Compound	Symmetry	System	Functional	Remark	Result	experimental value
Li2ZnSnSe2Te2	C2	on the lattice of Li2CdSnSe2Te2	r²SCAN	doubtful	mean clamped-ion dielectric constant 6.581; polarization-averaged long-wavelength refractive index 2.565	-
NiSnO3	R-3	-2.25% uniaxial strain along [11-20]	HSE06	-	lowest optical-branch frequency at the BZ center (negative for an imaginary mode) 149.8 cm-1	-
In3Al2PSb4	R3m	-	r2SCAN+SOC	-	E_form -0.26 eV atom⁻¹	-
trigonal barium silicide	-	-	PET-OMAD-S (machine-learned potential)	-	C44 49.39 GPa; Poisson's ratio (Voigt–Reuss–Hill average) 0.234; longitudinal sound velocity vl (polycrystalline) 4.713 km/s; aggregate shear-wave velocity VS 2.776 km/s; Debye temperature from elastic constants 315.0 K	BaSi2 (Pnma): longitudinal speed of sound 4.1 km/s (measured sound velocity), Debye temperature 260 K
In2Ga2S3Se	P3m1	at 4.5 GPa	rVV10	-	volume per atom 23.2 Å3/atom	-
Zr2Ti3WC6	P4/mmm	-	GAM	-	volume per atom 11.0 Å3/atom	-
MnPd5P	P4/mmm	on the lattice of MnNi5P	r²SCAN	-	lowest optical-branch frequency at the BZ center (negative for an imaginary mode) 143.0 cm-1	-
SrBa2Br5Cl	Cm	-	PET-OMAD-S (machine-learned potential)	-	K0 29 GPa	-